Calculated properties

orthorhombic bismuth orthotantalate (BiTaO₄) in Pnc2, orthorhombic, Ga_Bi center, 1 out of 4; WC; computed largest spacing between adjacent energy levels near the Fermi level 3.061 eV; computed ε(lowest unoccupied) − ε(highest occupied) 3.061 eV; vs experimental value: undoped BiTaO4 (phase not stated): band gap 2.7 eV
Ba2BiTaO6 in C2/m; r²SCAN+rVV10; computed largest spacing between adjacent energy levels near the Fermi level 2.831 eV; computed ε(lowest unoccupied) − ε(highest occupied) 2.831 eV; vs experimental value: Ba2BiTaO6 (R-3): band gap 3.2 eV (film, 40 nm, optical absorption)
tetragonal CaZrV₂O₈ in I4̄m2, tetragonal, Hf_V center (site 1 of 2), 1 out of 6; HSE06 hybrid DFT; computed largest spacing between adjacent energy levels near the Fermi level 3.864 eV; computed ε(lowest unoccupied) − ε(highest occupied) 0.000 eV; total spin magnetic moment of the cell 1 μ_B; largest on-site spin moment 0.163 μ_B
rhombohedral La₂ZnPtO₆ in R3̄, rhombohedral, Vac_O⁰ center, 30 atoms/cell; SCAN0; computed largest spacing between adjacent energy levels near the Fermi level 3.683 eV; computed ε(lowest unoccupied) − ε(highest occupied) 3.683 eV
chalcopyrite zinc germanium diarsenide in I4̄2d, tetragonal; evGW0@r²SCAN; computed largest spacing between adjacent energy levels near the Fermi level 1.094 eV; computed ε(lowest unoccupied) − ε(highest occupied) 1.094 eV; vs experimental value: band gap 1.15 eV (chalcopyrite, 300 K)
Ba4NiO6 in R-3c, neutral Ba vacancy (6-fold site), 44-atom cell; HSE06 hybrid DFT; computed largest spacing between adjacent energy levels near the Fermi level 1.807 eV; computed ε(lowest unoccupied) − ε(highest occupied) 0.000 eV; total spin magnetic moment of the cell 2 μ_B; largest on-site spin moment 0.339 μ_B
monoclinic iron(III) oxide bromide (FeOBr) in P2/c, monoclinic, Brᵢ⁰ center, 24 atoms/cell; r²SCANh (remark: doubtful: the cell, or its vacuum, may be too small for this result); computed largest spacing between adjacent energy levels near the Fermi level 0.690 eV; computed ε(lowest unoccupied) − ε(highest occupied) 0.535 eV; total spin magnetic moment of the cell 1 μ_B
orthorhombic Sr₂ZnS₃ in Pnma, orthorhombic, As_S center (site 2 of 3), 1 out of 24; DD-r²SCANH (remark: doubtful); computed largest spacing between adjacent energy levels near the Fermi level 1.791 eV
triclinic Sn₂Ge₄SeTe₅ in P1, triclinic, Vac_Te⁰ center (site 3 of 5), 24 atoms/cell; HSE06 hybrid DFT; computed largest spacing between adjacent energy levels near the Fermi level 0.230 eV; computed ε(lowest unoccupied) − ε(highest occupied) 0.000 eV
tetragonal K₂LiScCl₆ in I4/m, tetragonal, Ba_K center, 1 out of 10; HSE06 hybrid DFT (remark: doubtful: the run may have ended in a false, metastable or unconverged electronic or spin state); computed largest spacing between adjacent energy levels near the Fermi level 5.207 eV; computed ε(lowest unoccupied) − ε(highest occupied) 0.000 eV; largest on-site spin moment 0.185 μ_B
cubic ordered Mg₀.₇₅Zn₀.₂₅O in P4̄3m, cubic, N_O center, 1 out of 16; HSE06 hybrid DFT; computed largest spacing between adjacent energy levels near the Fermi level 1.980 eV; computed ε(lowest unoccupied) − ε(highest occupied) 1.251 eV; total spin magnetic moment of the cell 1 μ_B; largest on-site spin moment 0.558 μ_B
tetragonal Be₂SnSiAs₄ in I4̄, tetragonal, Bi_As center, x_Bi = 25%; GW (G0W0@r²SCAN); computed largest spacing between adjacent energy levels near the Fermi level 0.708 eV; computed ε(lowest unoccupied) − ε(highest occupied) 0.708 eV
alpha-cristobalite germanium oxide in P4₁2₁2, tetragonal; r²SCAN0; computed largest spacing between adjacent energy levels near the Fermi level 6.664 eV; computed ε(lowest unoccupied) − ε(highest occupied) 6.664 eV; vs experimental value: GeO2 (rutile, P42/mnm): band gap 4.6 eV
monoclinic barium triselenide (BaSe₃) in Pc, monoclinic, Vac_Se⁰ center (site 2 of 3), 32 atoms/cell; PBE0; computed largest spacing between adjacent energy levels near the Fermi level 2.216 eV; computed ε(lowest unoccupied) − ε(highest occupied) 2.216 eV; vs experimental value: undoped BaSe3 (P-421m): band gap 1.6 eV (powder, optical absorption edge)
β-PtO2 in Pnnm, Ga substituting for Pt, 1 in 8; r²SCAN+rVV10; computed largest spacing between adjacent energy levels near the Fermi level 0.645 eV; computed ε(lowest unoccupied) − ε(highest occupied) 0.000 eV; vs experimental value: PtO2 (P-3m1): band gap 1.8 eV (nanostructure, quoted from Jin et al.)
rhombohedral Hg₂NiTeO₆ in R3̄, rhombohedral, Vac_Hg⁰ center, 40 atoms/cell; r2SCAN meta-GGA (remark: not the ground state); computed largest spacing between adjacent energy levels near the Fermi level 0.702 eV; computed ε(lowest unoccupied) − ε(highest occupied) 0.000 eV
wolframite indium orthotantalate, Zn_In center, 1 out of 4; HSE06 hybrid DFT; computed largest spacing between adjacent energy levels near the Fermi level 4.805 eV; computed ε(lowest unoccupied) − ε(highest occupied) 0.000 eV; total spin magnetic moment of the cell 1 μ_B; largest on-site spin moment 0.182 μ_B
hexagonal silver aluminium oxide (AgAlO₂) in P6₃/mmc, hexagonal, Sb_Ag center, 1 out of 8; HSE06 hybrid DFT; computed largest spacing between adjacent energy levels near the Fermi level 1.193 eV; computed ε(lowest unoccupied) − ε(highest occupied) 0.000 eV; vs experimental value: undoped AgAlO2 (orthorhombic β, Pna21): band gap 2.95 eV
orthorhombic Mg₂Cd₂SeTe₃ in Pmm2, orthorhombic; HSE06 hybrid DFT; computed largest spacing between adjacent energy levels near the Fermi level 2.134 eV; computed ε(lowest unoccupied) − ε(highest occupied) 2.134 eV
BeSe8 in P1, close pair; HSE06+D3(BJ); computed largest spacing between adjacent energy levels near the Fermi level 0.407 eV; computed ε(lowest unoccupied) − ε(highest occupied) 0.212 eV
orthorhombic In₂STe₂ in Fdd2, orthorhombic, Neᵢ⁰ center, 30 atoms/cell; HSE06 hybrid DFT; computed largest spacing between adjacent energy levels near the Fermi level 1.861 eV; computed ε(lowest unoccupied) − ε(highest occupied) 1.861 eV
trigonal ordered AlP₀.₅As₀.₅ in P3m1, trigonal; HSE06 hybrid DFT; computed largest spacing between adjacent energy levels near the Fermi level 2.328 eV; computed ε(lowest unoccupied) − ε(highest occupied) 2.328 eV
monoclinic GaAl₂Te₃ in C2/m, monoclinic; HSE06+D3(BJ); computed largest spacing between adjacent energy levels near the Fermi level 2.066 eV; computed ε(lowest unoccupied) − ε(highest occupied) 2.066 eV
orthorhombic Sc₅AlN₆ in Cmmm, orthorhombic; HSE06 hybrid DFT; computed largest spacing between adjacent energy levels near the Fermi level 1.192 eV; computed ε(lowest unoccupied) − ε(highest occupied) 1.192 eV
rhombohedral ordered Sc₀.₅In₀.₅N in R3m, rhombohedral; r2SCAN meta-GGA; computed largest spacing between adjacent energy levels near the Fermi level 1.190 eV; computed ε(lowest unoccupied) − ε(highest occupied) 1.190 eV
tetragonal Rb₂CrF₅ in P4/mmm, tetragonal, Vac_F⁰ center (5-fold site), 32 atoms/cell; r2SCAN meta-GGA; computed largest spacing between adjacent energy levels near the Fermi level 1.040 eV; computed ε(lowest unoccupied) − ε(highest occupied) 1.040 eV
rhombohedral Ga₇Te₁₀ in R32, rhombohedral; DD-r²SCANH; computed largest spacing between adjacent energy levels near the Fermi level 1.698 eV; computed ε(lowest unoccupied) − ε(highest occupied) 1.698 eV
trigonal CsLaMnCl₆ in P312, trigonal; HISS; computed largest spacing between adjacent energy levels near the Fermi level 5.994 eV; computed ε(lowest unoccupied) − ε(highest occupied) 5.994 eV; largest on-site spin moment 4.660 μ_B
triclinic Ac₂MnO₂Se₂ in P1̄, triclinic, Seᵢ⁰ center, 28 atoms/cell; RS-DDH; computed largest spacing between adjacent energy levels near the Fermi level 2.660 eV; computed ε(lowest unoccupied) − ε(highest occupied) 2.660 eV; total spin magnetic moment of the cell 0.000 μ_B; largest on-site spin moment 4.207 μ_B
monoclinic zirconium trisulphide (ZrS₃) in P2₁/m, monoclinic, Ti_Zr center, 1 out of 8; HSEsol; computed largest spacing between adjacent energy levels near the Fermi level 1.794 eV; computed ε(lowest unoccupied) − ε(highest occupied) 1.794 eV; vs experimental value: undoped ZrS3 (ZrSe3 type, P21/m): optical gap 2.2 eV (optical absorption)
fergusonite lanthanum orthoniobate; CAM-B3LYP (remark: doubtful: this method may have relaxed the cell to another structure than the given one); computed largest spacing between adjacent energy levels near the Fermi level 9.065 eV; computed ε(lowest unoccupied) − ε(highest occupied) 9.065 eV; vs experimental value: band gap 4.35 eV (monoclinic fergusonite, powder, UV-vis diffuse reflectance)
chalcopyrite copper indium ditelluride; HSEsol; computed largest spacing between adjacent energy levels near the Fermi level 1.067 eV; computed ε(lowest unoccupied) − ε(highest occupied) 1.067 eV; vs experimental value: band gap 1.06 eV